According to DFT (LDA), Co3NiGe4 (No. 146) (under biaxial strain of -1.6% in the (0001) plane) has an atomic volume of 11.5 Å3/atom.

According to DFT-PBE, B2 TiRu (Pm-3m) has a density of 8.460 g/cc, a mean nearest-neighbour distance of 2.668 Å, a lattice constant a of 3.081 Å and a mean Ru-site bond distance (CN = 8) of 2.668 Å. In the lab, it shows a = 3.067 Å (B2).

At the DFT-PBE level, BiScO3 (No. 161) (under biaxial strain of -1% in the (0001) plane) shows a theoretical direct band gap of 3.036 eV.

At the SevenNet-0+D3(BJ) (machine-learned potential) level, rutile SnO2 (P42/mnm) shows an atomic volume of 12.4 Å3/atom. In the lab, SnO2 (P42/mnm) shows a volume of 11.97 Å³/atom (diffraction).

At the DFT-PBE level, TiWNi2Si4 (No. 10) shows a formation energy from the elements of -0.34 eV per atom.

At the DFT (LDA) level, GeSc2Te4 (No. 119) shows a lowest ω_opt(Γ) (< 0 if imaginary) of -29.07 cm-1.

At the DFT-PBEsol level, LiLaVAs2 (No. 47) (collinear AFM, moments changing sign from one (001) plane to the next) shows a N(E) within ~0.4 eV of EF of 0.659 states/eV per atom, a maximum site-projected spin moment of 1.823 μB and a ΔE with respect to the FM-initialized state of 22.74 meV per V atom.

According to DFT-PBE, Tm2Fe17C3 (R-3m) has a formation energy from the elements of -0.09 eV per atom.

According to PBE+U, Mn3Cr4O6F6 (No. 217) has a maximum site-projected spin moment of 4.570 μB.

According to PBE+D3, BaCa2PAs (No. 99) (under biaxial strain of +1.6% in the (100) plane, other dimensions fixed) has a theoretical direct band gap of 1.713 eV.

At the r²SCAN+D3(BJ) level, In3GaTe4 (Pm) shows a density of 5.571 g/cc, a mean nearest-neighbour distance of 2.726 Å, a lattice constant a of 7.375 Å, a cell length b of 4.253 Å, a c of 9.123 Å and a cell angle beta (conventional cell) of 105.6 degrees.

At the HSE06@PBE level, AlBN2 (No. 12) (at p = 3 GPa) shows a theoretical band gap Eg of 4.11 eV.

At the DFT-PBE level, PbAg2ZrTe4 (No. 35) shows a formation energy from the elements of -0.41 eV per atom.

According to HSE06@PBE, ordered In0.25Al0.75Sb (No. 25) (under biaxial strain of -2.25% in the (100) plane, other dimensions fixed) has a theoretical direct band gap of 1.565 eV.

At the DFT-PBEsol level, KH2PO3S (No. 8) (under biaxial strain of +0.5% in the (010) plane) shows a lowest ω_opt(Γ) (< 0 if imaginary) of 80.92 cm-1, a mean electronic dielectric constant ε∞ of 2.784 and an orientationally averaged refractive index in the long-wavelength limit of 1.669.

At the PW91+SOC level, Sn2CGe (P-4m2) (at 3 GPa) shows a D(EF) of 0.109 states/eV per atom.